* monoclinic Si2CGe [Cm], (010) facet, 3.4 Å slab: GGA-PBEsol electron affinity 4.09 eV
* TiSi [Cmmm], (010) surface, 8.3 Å film: GGA-PBEsol specific surface energy 1.40 J m-2
* rhombohedral RuCuAl4 [R-3m], Zn_Cu defect, doped with 25% zinc: GGA-PBE DOS near EF (about ±0.4 eV) 0.403 states/eV per atom
* β-LiPb, (110) facet, 12.6 Å slab: GGA-PBEsol work function Φ 3.81 eV
* SnSiC2 [P3m1]: GGA-PBE a-axis lattice constant 3.348 Å, cell length c 11.02 Å
* α-Ti [P63/mmc], (0001) surface, 13.9 Å film: r²SCAN DOS near EF (about ±0.2 eV) 1.362 states/eV per atom
* trigonal CdZn2S3 [P3m1], Sb_Cd defect, sublattice concentration 1/4: rSCAN net spin magnetisation per cell 1 μ_B, largest local magnetic moment (spin contribution) 0.227 μ_B
* trigonal WMoSeS3 [P3m1]: DFT-LDA (remark: doubtful: it includes the strain energy of another functional's geometry) enthalpy of formation -0.94 eV atom⁻¹
* alpha-CsCl [Pm-3m], (110) surface, 17.3 Å film: revPBE (remark: doubtful: it includes the strain energy of another functional's geometry) specific surface energy 0.05 J m-2
* TiPBr, neutral V_Br defect in a sheet, 36-atom host supercell: HSE (remark: doubtful: the step to a band edge, which was taken from another method's bands, may not hold here) electron affinity 3.84 eV
* rhombohedral LaNi2Si [R-3m], (11-20) facet, 8.0 Å slab: DFT-LDA DOS near EF (about ±0.2 eV) 0.797 states/eV per atom
* PbRuO4 [P-421m], (100) surface, 9.5 Å film: GGA-PBEsol DOS near EF (about ±0.2 eV) 0.437 states/eV per atom
* Cu2ZnPbS4 [I-4], neutral Zn vacancy, 32-atom cell: GGA-PBEsol average nearest-neighbor outward relaxation at the defect site -0.061 Å, greatest distance moved by any host atom 0.125 Å
* orthorhombic LuTiB4 [Immm]: GGA-PBEsol enthalpy of formation -0.87 eV atom⁻¹
* rhombohedral ordered In0.5Ga0.5S [R3m], sheet, 2-layer: DFT-LDA (remark: doubtful) electron affinity 4.37 eV
* tetragonal SrCo2As2 [I4/mmm]: GGA-PBE a-axis lattice constant 3.891 Å, cell length c 12.08 Å, theoretical density 6.452 g/cm3, average nearest-neighbor distance 2.514 Å, shortest interatomic distance 2.329 Å [experimental value: a = 3.955 Å (single crystal, single-crystal XRD)]